Formula  Symmetry  Case  Method  Remark  Result  observed
SrCuAs  P-6m2  (11-20) surface, 4.2 Å film  HSE06  -  theoretical bandgap 0.9 eV  -
TiVRuSi2 (titanium vanadium ruthenium silicide)  Pmc2_1  -  PBEsol  -  theoretical bandgap 0.0 eV  -
BaCuIr4Sb3Sr  I2_12_12_1  -  PBEsol  -  density of states within about 0.4 eV of the Fermi energy 0.538 states/eV per atom; mixing enthalpy with respect to P-4m2 Sr2Ir4CuSb3 and P-4m2 Ba2Ir4CuSb3 0.240 meV per atom  -
Mo5S7SeTe2  Cm  -  HISS  -  average electron effective mass 0.63 m_e  -
Ag3SbS2Se2  C2  As substituting for S, 1 in 8  r2SCAN  -  lattice parameter a 13.22 Å; cell parameter along the b axis 5.898 Å; c-axis length 5.921 Å; doped-site bond distance d_avg, averaged over the 4 nearest neighbours 2.544 Å; relative change in mean atomic volume 0.532 %  -
TlO3Cl  R3m  (11-20) surface, 8.9 Å film  HSE06  -  valence band maximum below the vacuum level 7.3 eV  -
Co2AgAl3  P4/mmm  (110) surface, 4.0 Å film  PBEsol  -  density of states within about 0.2 eV of the Fermi energy 0.831 states/eV per atom; spin polarization around the Fermi energy -47.45 %; maximum site-projected spin moment 0.654 μ_B  -
intermetallic Hf3ZnGa3  C2/m  Cd at the Ga position (next to 1 Ga, 5 Hf and 3 Zn), 1 in every 18 substituted  r2SCAN+SOC  doubtful: it includes the strain energy of another functional's geometry  energy of substitution 1.3 eV  -
RhPdZnAl  P4mm  (110) surface, 10.7 Å film  BLYP  -  E_vac − EF 4.3 eV  -
MgZn2O3  P3m1  -  PBE0  -  theoretical maximum gap around the Fermi energy 3.666 eV; theoretical occupied-unoccupied gap 3.666 eV  MgZn2O3 (alloy, P63mc): band gap = 3.99 eV (film, optical transmission)
Ge3SSeTe  Cm  (010) surface, 4.0 Å film  HSEsol  -  valence band maximum below the vacuum level 5.3 eV  -
Sc3GaAl2N6  Cm  -  PET-MAD-S 1.6 (machine-learned potential)  -  B0 157 GPa  -
AsMnS4  -  atomically thin sheet  HSE06  -  E_vac − EF 5.7 eV  -
L12 AuCu3  Pm-3m  Ni at the Cu position, 1 in every 24 substituted  r2SCAN  -  density of states within about 0.4 eV of the Fermi energy 0.305 states/eV per atom  -
Cd5MgSeTe5  Pm  S at the Te position (site 1 of 5), 1 in every 10 substituted  r2SCAN+D4+SOC  -  theoretical maximum gap around the Fermi energy 0.886 eV; theoretical occupied-unoccupied gap 0.886 eV  -
Ti6CoS2 (titanium cobalt sulfide)  P-62m  -  MACE-MPA-0 (machine-learned potential)  -  V/N 14 Å^3/atom  -
intermetallic ScNiAl4  P2_1/m  -  PBEsol  doubtful: it relaxed to a cell whose proportions differ from the given one's by over 8%  formation energy per atom -0.5 eV atom⁻¹  -
ordered HfSe1.5Te0.5  Pm  atomically thin sheet, 1 layer thick  rVV10  -  valence band maximum below the vacuum level 5.1 eV  -
intermetallic RhPd12Ag3  P4/mmm  neutral vacant Pd site (site 3 of 5), supercell size: 32 atoms, reference: pure elements  PBEsol  -  E_form 1.3 eV  -
MgNiO3 (magnesium nickel oxide)  R-3  (0001) face, 9.0 Å thick film  HISS  -  theoretical direct gap Eg,dir 3.977 eV  -
Pb3Sn2S2Te3  Cm  -  PET-OMAD-S (machine-learned potential)  -  formation energy per atom -0.4 eV atom⁻¹  -
Li5CuO4 (lithium copper oxide)  C2/m  -  PBEsol  without LO-TO splitting  highest phonon wavenumber at q = 0 (without LO–TO splitting) 636 cm⁻¹  -
C5GeSi5Sn  P3  -  HSE06  -  theoretical maximum gap around the Fermi energy 2.585 eV; theoretical occupied-unoccupied gap 2.585 eV  -
Ta2RhC (tantalum rhodium carbide)  R-3m  neutral vacant Ta site, supercell size: 28 atoms, reference: pure elements  PET-OMAD-S (machine-learned potential)  -  E_form 4.1 eV  -